Calculated properties

Crystal; Space group; System; observed; Functional; Remark; Result
Cs3Ag2I; P4/mmm; +3% uniaxial strain along [100], other dimensions held; -; TASK; -; calculated band gap 1.82 eV
RhNaRbF6; P312, No. 149; -; -; PBEsol; -; "elastic constant C13 15.68 GPa; elastic constant C33 27.24 GPa; elastic constant C44 11.65 GPa; largest spin moment on one atom 0.597 μB; Poisson's ratio (Hill average) 0.323; longitudinal speed of sound in a polycrystal 3.230 km/s"
BiAlS; Cmc21, No. 36; -; -; HSE06; -; density of states within about 0.2 eV of the Fermi level 0.146 states/eV per atom
carbonyl sulfide; R3m, No. 160; under 0.5 GPa; -; HSE06+D3; -; change in volume -7.858 %
calcium thioaluminate; I422, No. 97; [100] axis strained uniaxially by +0.8%; unstrained CaAl2S4 (Fddd): band gap = 4.63 eV (single crystal, 300 K, optical energy gap); HSEsol; -; calculated band gap 4.47 eV
AlZn2NaSe4; Fmm2, No. 42; -; -; HSE06; -; calculated band gap 2.73 eV
NiPdCo; Imm2, No. 44; ε_biax = -0.8% in the (001) plane; -; PBEsol; -; volume 11.8 Å³ per atom
B3 beryllium sulfide; -; ε_biax = -0.75% in the (111) plane; -; HSE06+BSE; -; refractive index at 589 nm with excitons 2.514
RuPt6Ni; P4/mmm; -; -; MS0; -; net magnetic moment 0.21 μB per atom
Ag2CaLi2P2; R-3m, No. 166; -2.4% biaxial strain parallel to (10-10), zero out-of-plane strain; -; r²SCAN; doubtful; energy relative to the unstrained cell 9.979 meV/atom
Nb3SnO6; P6322; -; -; PBEsol; -; volume 13.9 Å³ per atom
W2CrTaC3; R3m, No. 160; -; -; PET-OMat-S (machine-learned potential); -; "elastic constant C44 91.65 GPa; Poisson's ratio (Hill average) 0.333; longitudinal speed of sound in a polycrystal 5.714 km/s; transverse speed of sound in a polycrystal 2.861 km/s; elastic Debye temperature 428.4 K"
In5N2As2Sb; R3m, No. 160; [0001] axis strained uniaxially by +2%; -; r²SCAN; -; "energy relative to the unstrained cell 3.464 meV/atom; uniaxial stress, positive in tension 2.377 GPa"
Nb9Ta2; C2/m, No. 12; [001] axis strained uniaxially by +1.5%; -; PBEsol; -; volume 17.5 Å³ per atom
Hg5Mg3S8; R3m, No. 160; under 1 GPa; -; HSE06; -; calculated band gap 1.32 eV
Mn5In; Cmmm; -; -; PBEsol; -; net magnetic moment 0.54 μB per atom